Calculated properties

| Crystal | Symmetry | Case | Functional | Computed energy gap [eV] | expt. |
|---|---|---|---|---|---|
| thorium disulfide | Fm-3m | - | HSE12s | 3.22 | - |
| Ga$_{2}$Al$_{6}$N$_{6}$AsP | Cm | - | DFT (PBEsol) | 0.00 | - |
| Ru$_{4}$Co intermetallic | - | thin film exposing the (0001) face, ~11 Å thick ({111} of the parent cubic lattice), outermost Ru replaced by Fe | PBEsol+SOC | 0.00 | - |
| powellite (calcium molybdate) | - | - | DSH | 6.17 | band gap = 4.76 eV (single crystal, optical absorption edge) |
| Pd$_{2}$SiGeSe$_{6}$ | Cm | - | SCAN | 1.11 | - |
| cesium gold bromide Cs$_{3}$Au$_{2}$Br | P4/mmm | (1 1 0) face, 8.9-Å-thick slab | hybrid DFT (HSE06) | 2.38 | - |
| Rh$_{5}$CuAl$_{4}$ intermetallic | P4/mmm | (1 1 0) face, 8.4-Å-thick slab | hybrid DFT (HSE06) | 0.00 | - |
| Zn$_{2}$ZrTiSn$_{2}$O$_{10}$ | Cm | - | GW (G0W0@r²SCAN) | 4.76 | - |
| MoRu$_{7}$ intermetallic | P-6m2 | - | hybrid DFT (HSE06) | 0.00 | - |
| TaSnSe2 | P63/mmc | (11-20) surface, 8.5 Å film | DFT (r2SCAN) | 0.00 | - |
| Pt2AgIrCu4Al12 | Cm | - | hybrid DFT (HSE06) | 0.00 | - |
| CuGaAl | P4/nmm | (100) surface, 16.3 Å film | hybrid DFT (HSE06) | 0.00 | - |
| WIr | - | (110) film, about 8 Å thick ({100} on the underlying cubic axes), with Co for the outermost Ir | DFT (LDA) | 0.00 | - |
| hafnium titanium nitride Hf$_{4}$TiN$_{5}$ | I4/m | (1 1 0) face, 19.9-Å-thick slab | PBEsol+DMFT | 0.00 | - |
| uranium chromium nitride U$_{2}$CrN$_{3}$ | Immm | (0 1 0) face, 7.4-Å-thick slab | DFT (LDA) | 0.00 | - |
| Ba$_{2}$Sr$_{3}$Pd intermetallic | Immm | (0 1 0) face, 11.9-Å-thick slab | rev-vdW-DF2 | 0.00 | - |